DFT results

PdTiSi$_2$ in Pmc2$_1$, orthorhombic, under biaxial strain of -0.5% in the (100) plane by PET-OMat-S (machine-learned potential) -> cell volume per atom 14.9 Å^3/atom
Pb4SSe2Te in C2/m by PET-OMAD-S (machine-learned potential) -> cell volume per atom 28.9 Å^3/atom
Hf$_4$C$_3$N in Pm-3m, cubic, under biaxial strain of +2.4% in the (001) plane by CHGNet 0.3.0 (machine-learned potential) -> cell volume per atom 12.6 Å^3/atom
ordered LiMg$_{0.5}$Cd$_{0.5}$ in Fm-3m, cubic by PBEsol -> cell volume per atom 17.6 Å^3/atom
Hf3CN2 in P-3m1, -2% uniaxial strain along [0001] by PET-OMat-S (machine-learned potential) -> cell volume per atom 11.9 Å^3/atom
Mo$_2$WN$_3$ in P6$_3$/mmc, hexagonal by PET-OMat-S (machine-learned potential) -> cell volume per atom 10.1 Å^3/atom
Nb$_2$KNaO$_6$ in R3, rhombohedral, at 2 GPa by PET-MAD-S 1.6 (machine-learned potential) -> cell volume per atom 12.4 Å^3/atom
H$_2$SeO$_4$ in P2$_1$2$_1$2$_1$, orthorhombic, -0.5% strain applied along the [010] axis by rev-vdW-DF2 -> cell volume per atom 11.3 Å^3/atom; vs experimental value: unstrained H2SeO4 (P212121): volume = 11.54 Å³/atom (diffraction)
Sr2HfSnO6 in P4/mmm by optB88-vdW -> cell volume per atom 14.1 Å^3/atom
MgSnO$_2$ in P4mm, tetragonal by vdW-DF2 -> cell volume per atom 19.8 Å^3/atom
PdPtNi2 in Cmmm by PBEsol -> cell volume per atom 12.7 Å^3/atom
PdCoSi$_4$ in R-3m, rhombohedral, -2% strain applied along the [0001] axis by PET-MAD-S 1.6 (machine-learned potential) -> cell volume per atom 14.1 Å^3/atom
AgCsO in I4/mmm, tetragonal by PET-OMAD-S (machine-learned potential) -> cell volume per atom 26.1 Å^3/atom; vs experimental value: volume = 26.96 Å³/atom (diffraction)
ordered PbTe$_{0.5}$S$_{0.5}$ in R-3m, rhombohedral by PBEsol -> cell volume per atom 29.2 Å^3/atom
Ga$_5$SbSe$_2$Te$_7$ in P3m1, trigonal by LDA -> cell volume per atom 25.4 Å^3/atom
In$_7$P$_6$As in R3m, rhombohedral, under biaxial strain of +1.6% in the (0001) plane by PBEsol -> cell volume per atom 26.4 Å^3/atom